GW (G₀W₀@PBE) gives Li2ScInO4 (space group I-4m2) a computed min. direct gap of 4.954 eV. PBE predicts that a freestanding sheet of TeMoO$_{6}$ (+3% biaxial strain in its plane) (remark: doubtful) has a WF of 8.5 eV. GW (G₀W₀@PBE) gives rhombohedral GeSe (space group R3m) (remark: doubtful: the step to a band edge, which was taken from another method's bands, may not hold here) a computed min. direct gap of 0.182 eV. In experiments on GeSe (Pnma), the smallest direct gap is 1.15 eV (single crystal, room-temperature absorption). r2SCAN gives PdAu4Cu3Sn4 (space group C2/m) (-3.6% uniaxial strain along [001]) a lattice constant a of 5.858 Å, a unit cell dimension b of 13.20 Å, a lattice constant c of 5.613 Å, a crystal density of 11.95 g cm⁻³, a mean nearest-neighbour distance of 2.702 Å and a min. Cu–1NN distance of 2.649 Å. PET-OMat-S (machine-learned potential) predicts that TaWNi$_{6}$ (space group P$\bar{6}$m2) (-2.4% biaxial strain in the (0001) plane) has a strain energy of 22.23 meV per atom and a ⟨σ$_{∥}$⟩ (tension positive) of -12.88 GPa. PET-OMat-S (machine-learned potential) gives MnPd$_{2}$Ni (space group Pmm2) a V/N of 14 Å³ per atom. r²SCANh gives Sc$_{2}$TiSiO$_{7}$ (space group Cm) a computed min. direct gap of 5.512 eV. PET-OMAD-S (machine-learned potential) gives Ti$_{2}$NCl (space group P$\bar{6}$m2) a V/N of 12 Å³ per atom. PBE predicts that TiV2W3N6 (space group Imm2) (-1.5% uniaxial strain along [001]) has a mean density of states in a window of roughly ±0.4 eV centred on E$_{F}$ of 0.375 states/eV per atom, a strain energy of 4.015 meV per atom and a uniaxial stress (+ tensile, − compressive) of -8.795 GPa. PBEsol gives NbMoO$_{5}$ (space group Amm2) (-2.4% biaxial strain in the (001) plane) a distance from Nb to its farthest first-shell neighbor of 2.000 Å and an ε$_{⊥}$ (normal to the (001) plane) of 2.385 %. PBE predicts that WMoN$_{2}$ (space group P3m1) (+1% uniaxial strain along [11-20], other dimensions held) has a mean density of states in a window of roughly ±0.2 eV centred on E$_{F}$ of 0.689 states/eV per atom, a strain energy of 1.200 meV per atom and a uniaxial stress (+ tensile, − compressive) of 3.361 GPa. GW (G₀W₀@PBE) gives BaSr$_{2}$O$_{3}$ (space group P$\bar{3}$m1) a computed E$_{g}$ of 4.2 eV. MACE-MPA-0+D3(BJ) (machine-learned potential) gives Y2GeSiO7 (space group Cm) (remark: without LO-TO splitting) a highest phonon wavenumber at q = 0 (without LO–TO splitting) of 969 1/cm. r2SCAN predicts that PbNbVO$_{6}$ (space group R3) has a largest local magnetic moment (spin contribution) of 0.000 Bohr magnetons. PBE+D3(BJ) predicts that Al$_{4}$P$_{2}$BiSb (space group Pmm2) (-2.4% uniaxial strain along [010]) has a strain energy of 4.515 meV per atom and a uniaxial stress (+ tensile, − compressive) of -2.423 GPa. PBEsol predicts that SiGe (space group P-3m1) has a V/N of 21 Å³ per atom. PBE+D3(BJ) predicts that Mo$_{2}$SSe$_{2}$Te (space group P3m1) (-0.75% biaxial strain in the (0001) plane) has a lattice constant a of 3.273 Å, a lattice constant c of 12.82 Å, a crystal density of 7.110 g cm⁻³, a mean nearest-neighbour distance of 2.516 Å, a min. S–1NN distance of 2.407 Å and a distance from S to its farthest first-shell neighbor of 2.407 Å. MACE-MPA-0 (machine-learned potential) gives TiRuO3 (space group R3c) (remark: without LO-TO splitting) a highest phonon wavenumber at q = 0 (without LO–TO splitting) of 537 1/cm. SevenNet-0 (machine-learned potential) predicts that SnGeCO (space group P3m1) has a V/N of 16 Å³ per atom. GFN1-xTB (tight binding) predicts that Ge5Si (space group P3m1) (+0.75% biaxial strain in the (11-20) plane) has a strain energy of 1.145 meV per atom and a ⟨σ$_{∥}$⟩ (tension positive) of 0.987 GPa. SevenNet-l3i5 (machine-learned potential) gives tetragonal Ba₂HfNbO₆ (space group P4/mmm) a formation enthalpy of -3.1 eV/atom. WC gives MoReTe4 (space group P-6m2) a net spin moment of 0.1 Bohr magnetons per atom. LAK predicts that Sn2GeSi (space group P3m1) has a formation enthalpy of 0.1 eV/atom. PBE gives a sheet of SnS2 a VBM depth below vacuum of 6.8 eV. r2SCAN gives a freestanding sheet of Mo$_{2}$SSe$_{3}$ (+2.25% biaxial strain in its plane) (remark: without LO-TO splitting) a highest phonon wavenumber at q = 0 (without LO–TO splitting) of 402 1/cm. LDA predicts that ZnCdHg2S2Te2 (space group P3m1) (-2% biaxial strain in the (0001) plane) has an ε$_{⊥}$ (normal to the (0001) plane) of 1.565 %. rev-vdW-DF2 gives PbSi$_{5}$C$_{5}$Sn (space group P3m1) (at 1 GPa) a lattice constant a of 3.116 Å, a lattice constant c of 19.29 Å, a crystal density of 5.389 g cm⁻³, a mean nearest-neighbour distance of 2.004 Å, a min. Pb–1NN distance of 2.796 Å and a distance from Pb to its farthest first-shell neighbor of 3.116 Å. PET-OMAD-S (machine-learned potential) gives IrSn$_{2}$ (space group Fm$\bar{3}$m) a bulk modulus B of 120 GPa. MACE-MPA-0 (machine-learned potential) predicts that ZrSn$_{2}$SiO$_{8}$ (space group Cmm2) has a Voigt–Reuss–Hill shear modulus of 102.4 GPa, a VRH Young's modulus of 261.3 GPa, a Poisson's ratio (Voigt–Reuss–Hill average) of 0.276, a longitudinal sound velocity v$_{l}$ (polycrystalline) of 7.536 km/s, a S-wave velocity of the polycrystalline material of 4.189 km/s and a Θ$_{D}$ (elastic) of 615.4 K. MACE-MPA-0 (machine-learned potential) gives PbCdTe$_{2}$ (space group C2/m) a Voigt–Reuss–Hill shear modulus of 17.58 GPa and a VRH Young's modulus of 45.82 GPa. CHGNet 0.3.0 (machine-learned potential) gives TiBiFe2O6 (space group R3) a V/N of 12 Å³ per atom. r²SCAN+D4 gives rock-salt LiF (+0.8% uniaxial strain along [001]) a strain energy of 0.108 meV per atom and a uniaxial stress (+ tensile, − compressive) of 1.101 GPa.